1. Ba2ZrPbO6 (space group P4/mmm): SevenNet-l3i5+D3(BJ) (machine-learned potential) volume 15.6 Å³ per atom
2. HgTe (space group No. 216), lattice fixed to that of CdTe: DFT-PBE bulk modulus 37 GPa [expt.: unstrained HgTe (zincblende, F-43m): bulk modulus = 44 GPa]
3. Co3PdNi3 (space group R3): EAM (force field) (remark: without LO-TO splitting) top optical phonon 273 cm⁻¹
4. matlockite-type ClFSr (space group No. 129): WC calculated smallest direct gap 5.763 eV
5. TaMo3S8 (space group P-6m2), +3% biaxial strain in the (0001) plane: vdW-DF-cx density of states within about 0.4 eV of the Fermi level 0.183 states/eV per atom, energy relative to the unstrained cell 26.46 meV/atom, mean in-plane stress, positive in tension 7.494 GPa
6. In4GaAlN6 (space group Cm), -2.4% uniaxial strain along [100]: GFN1-xTB (tight binding) volume 15.4 Å³ per atom
7. anatase-type O$_2$Sn (space group No. 141): DFT-PBEsol volume 13.8 Å³ per atom [expt.: O2Sn (P42/mnm): volume = 11.92 Å³/atom (diffraction)]
8. CSi$_7$ (space group No. 6), -3% [100] uniaxial strain: DFT (r2SCAN) density of states within about 0.2 eV of the Fermi level 0.057 states/eV per atom, energy relative to the unstrained cell 13.48 meV/atom, uniaxial stress, positive in tension -8.382 GPa